First-principles data

Calculations on La6LuSe8 (Fm-3m, no. 225) with HSE06 hybrid DFT yield a VRH Poisson's ratio of 0.266, an isotropic aggregate VP of 4.260 km/s, a polycrystalline transverse sound velocity of 2.407 km/s and a Debye characteristic temperature from elastic data of 258.2 K.
With r2SCAN meta-GGA, we obtain for Ge2Li (R-3m, no. 166) (remark: doubtful) a c-axis lattice parameter of 13.33 Å, a shortest bond length from Li to its first coordination sphere of 2.725 Å and a first-shell Li bond distance (max.) of 2.842 Å.
Calculations on Co3CuTaTi (R3m, no. 160) (+1.6% strain applied along the [0001] axis) with r²SCAN+SOC yield a calculated band gap of 0.00 eV.
With HSE06 hybrid DFT, we obtain for AgCuIr4 (Amm2, no. 38) (-2.4% strain applied along the [010] axis) a V/N of 14.0 Å^3/atom.
With PET-OMat-S (machine-learned potential), we obtain for CV3 (Pnma, no. 62) a K0 of 195 GPa.
As measured, SSeW (alloy, P63/mmc) has an optical gap of 1.77 eV (1 layer, micro-photoluminescence peak). Calculations on SSeW (Pm, no. 6) (+1.5% strain applied along the [001] axis) with rev-vdW-DF2 yield a calculated smallest direct gap of 1.202 eV.
With vdW-DF, we obtain for GeHf2O8Ti (Cmmm, no. 65) a me* of 0.89 m_0.
Calculations on ordered Cd0.5Zn0.5O (Pmmm, no. 47) (at 8 GPa) with r²SCAN+D3(BJ) yield a calculated smallest direct gap of 0.678 eV.
Calculations on Zn2Al2S2Se3 (P-3m1) with HSE06+D3(BJ) yield an E_form of -0.92 eV atom⁻¹.
With r²SCAN+rVV10, we obtain for TiCu2Al5 (I4/mmm) an E_form of -0.32 eV atom⁻¹.
With r2SCAN meta-GGA, we obtain for ScGe3S6H3 (R3m) an E_form of -0.28 eV atom⁻¹.
With MS-PBEl, we obtain for Nb3W5 (Im-3m, no. 229) (under biaxial strain of -3.6% in the (001) plane, other dimensions fixed) a density of states N(E) averaged over approximately EF ± 0.2 eV of 0.431 states/eV per atom.